1. NaPd3Si2 (space group Imm2), r2SCAN structure, axes c < a < b: PBEsol + Boltzmann transport with a constant mean free path (remark: the same calculation in r2SCAN missed its lab check) 295 K ordinary Hall coeff. (low field, B along a, − for electrons, + for holes) 1.98 ×10⁻¹⁰ m³/C, 295 K ordinary Hall coeff. (low field, B along b, − for electrons, + for holes) -9.89 ×10⁻¹⁰ m³/C, normal Hall coefficient at 295 K in a weak magnetic field parallel to c (negative for n-type conduction) -7.01 ×10⁻¹⁰ m³/C, direction-averaged ordinary low-field Hall coefficient R_H at 295 K (negative for electrons) -4.97 ×10⁻¹⁰ m³/C
2. BPSG (Si28B6P4O75 model, Si:B:P = 14:3:2), one H2O molecule, most stable site in a single supercell, center 2.32 Å from the nearest unperturbed host atom, shortest guest–host distance d(H–O) = 1.54 Å: rev-vdW-DF2 on r2SCAN+rVV10 geometries (remark: not checked against measurements; the glass is a bond-switching model) incorporation energy E_inc (free-gas reference, negative means bound) -0.95 eV
3. GaN, manganese atom occupying a gallium lattice site (Mn(Ga)), charge state 0, 4 unpaired spins, defect concentration 1e20 cm⁻³, isotropic average: HSE06 (partly with r2SCAN force constants) + T-matrix and Boltzmann transport (remark: the same calculation in r2SCAN missed its lab check; leaves out scattering by the defect's spin or reorientation; from a small supercell, whose images affect the defect strongly) phonon heat conductivity at a temperature of 200 K 127 W/(m·K), phonon heat conductivity at a temperature of 400 K 80.4 W/(m·K), phonon heat conductivity at a temperature of 600 K 60.1 W/(m·K)
4. NiCl2(10-14) with one added NiCl2 unit, reaction Ni* + TMEDA(g) → Ni(TMEDA)* (TMEDA = tetramethylethylenediamine) at the added Ni atom (originally bonded to 4 Cl), 1.44 nm² surface cell: ωB97M-V//r2SCAN+rVV10 (remark: not checked against measurements) ligand uptake energy (negative = exothermic) -2.59 eV
5. gaseous ZnH(OSiMe3)⁺, doublet, cation of: hydrido(trimethylsiloxo)zinc: ωB97X-D3(BJ) center–ligand internuclear distance R(Zn–H) 1.503 angstrom, d(Zn–O) 1.812 angstrom, H-Zn-O bond angle 180 degrees
6. MoO⁺ + NH2⁻ channel in the electron-impact ion-pair dissociation of gas-phase MoO(NH2): PBE0-D3(BJ)//ωB97X-D3(BJ) (remark: not checked against measurements; a ground state's spin is unsure) thermodynamic threshold energy at 0 K 11.00 eV
7. rutile TiO2 (space group P42/mnm), interstitial W, with the pure elements as reservoirs: HSE (remark: a lower state may be missing; the guest may have taken a host atom's site; a hybrid suits this metal reservoir poorly; not checked against measurements) formation energy (charge +4, Fermi level at VBM) -9.44 eV
8. Al(hfac) adsorbed on Ru(0001), hfac: hexafluoroacetylacetonate: rev-vdW-DF2 shortest Al–Ru bond length between adsorbate and surface 2.49 angstrom, shortest O–Ru bond length between adsorbate and surface 2.15 angstrom, shortest C–Ru bond length between adsorbate and surface 2.17 angstrom, maximum Al-O bond length within the adsorbate 1.84 angstrom, maximum O-C bond length within the adsorbate 1.43 angstrom, maximum C–C bond distance in the adsorbate 1.52 angstrom
9. Si-H cleavage reaction between F⁻(aq) and the SiH(GeH3)F-H cluster model of SiGe, extra explicit waters: 3, etchant: 1 M, mechanism: associative: B3LYP-D4/C-PCM (remark: this method missed its lab check) Gibbs free energy increase at 25 °C between the two points that define the ωB97M-V barrier 91.4 kJ mol⁻¹
10. VSi2 (space group #180): r2SCAN+rVV10 on rescaled r2SCAN geometries heat of formation -0.49 eV atom⁻¹ [measured: formation enthalpy -112.4 kJ/mol (powder, high-temperature calorimetry)]
11. Hf0.5Zr0.5O2, polar orthorhombic Pca21 structure, O sublattice 3.12% vacant with no charge compensation, biaxially strained (+2%) (111) film, one Hf16Zr16O62 special quasi-random supercell, monodomain state, direction 1 the long axis and direction 3 the polar axis, with P measured from fluorite: r²SCAN (remark: not checked against measurements) piezoelectric charge constant d33,f of a clamped film, perpendicular to the film plane -1.83 pm/V
12. amorphous InGaZnO4, O atom (neighbours Ga at 1.96 Å (which has 5 O), Zn at 1.96 Å (4 O), Ga at 2.02 Å (5 O), Zn at 2.09 Å (5 O)), defect-free, quenched sample 6, 1 eV broadening, energy scale calibrated to ZnO's measured peak: LAK with a full core hole on r2SCAN geometries (remark: not checked against measurements; a learned potential made the glass) O K-edge absorption cross section at the 1st of 2 peaks 1.20 Mb, O K-edge absorption cross section at the 2nd of 2 peaks 0.71 Mb